DFT results

GeSb7Te4 (P-3m1) by r2SCAN+rVV10 → net moment 0.00 μB per atom
rhombohedral KNbO3 (R3m) by HSEsol → theoretical least direct gap 4.58 eV, density 4.75 g/cm³, energy above competing phases -88 meV/atom [experimental value: KNbO3 (Amm2): density 4630 kg/m³ (single crystal)]
tetragonal CsGaO2 (No. 122) by r2SCAN+rVV10 → volume 17.5 Å³ per atom
tetragonal La2Ru2Al2B (No. 139) by DFT (PBEsol) → shear modulus 45 GPa, Young's modulus 115 GPa
monoclinic Rb4Sr2ZrNbO7N (No. 7) by r2SCAN+U ΔSCF, scaled to measurement → estimated energy of Ce³⁺'s lowest 4f-5d absorption 2.18 eV
orthorhombic Ba2Ag2CdTe2SeF2 (No. 44) by r2SCAN meta-GGA → net moment 0.00 μB per atom
tetragonal YScSi (No. 139), elements: metals by r2SCAN meta-GGA → energy of the cheapest swap of two unlike atoms 0.94 eV
MgMo2O7 (P21/c) by DD-r2SCANH with spin-orbit coupling → theoretical band gap 6.86 eV
monoclinic LiAlSi2N4 (No. 7) by r2SCAN+rVV10 → theoretical band gap 5.16 eV
tetragonal Ni2Pt7 (No. 139), (105) surface by r2SCAN meta-GGA → work function 5.18 eV
Cu3O2(O2) (P-1), (021) surface by r2SCAN+U+rVV10 → surface energy 1.17 J/m²
NiAs-type NiTe (P63/mmc), (20-21) surface by r2SCAN meta-GGA → work function 4.74 eV
reidite-type hafnium orthosilicate, interstitial copper atom (Cu_i) by r2SCAN, against HSE06's band edges → defect's donor level, below the conduction-band bottom 1.05 eV, defect's acceptor level, above the valence-band top 5.75 eV, defect's deepest level, from the nearer band edge 2.37 eV
trigonal LuNi4 (No. 151) by r2SCAN meta-GGA → volume 13.1 Å³ per atom [experimental value: volume 13.92 Å³/atom (diffraction)]
BaFe10Ge5 (P4/m) by r2SCAN meta-GGA → net moment 1.62 μB per atom
tetragonal CaLu2O4 (No. 91) by HSE06 hybrid DFT → theoretical least direct gap 5.56 eV
trigonal Ra3(AsO4)2 (No. 164) by r2SCAN meta-GGA → net moment 0.00 μB per atom
trigonal Bi2MgCd2Br12 (No. 162) by r2SCAN meta-GGA → theoretical least direct gap 3.35 eV
CsRbSiTe3 (P-1) by r2SCAN+rVV10 → mean surface energy of the equilibrium shape 0.19 J/m², share of the equilibrium shape on its main form of face 22 %, flatness of the equilibrium shape 1.24, elongation of the equilibrium shape 1.13, sphericity of the equilibrium shape 0.90, formation energy of a 5 nm particle -0.748 eV per atom
cubic Cu3AuH (No. 221) by r2SCAN meta-GGA → energy of formation 0.05 eV per atom
Zr2SnC MAX phase (P63/mmc) by r2SCAN meta-GGA → bulk modulus 137 GPa
orthorhombic CsTa13GaBi4 (No. 47) by r2SCAN meta-GGA → net moment 0.00 μB per atom
rhombohedral InAs2O6 (No. 161) by HSE06 hybrid DFT → theoretical band gap 3.61 eV
tetragonal Sr2MnSbO6 (No. 87) by r2SCAN+U → net moment 0.40 μB per atom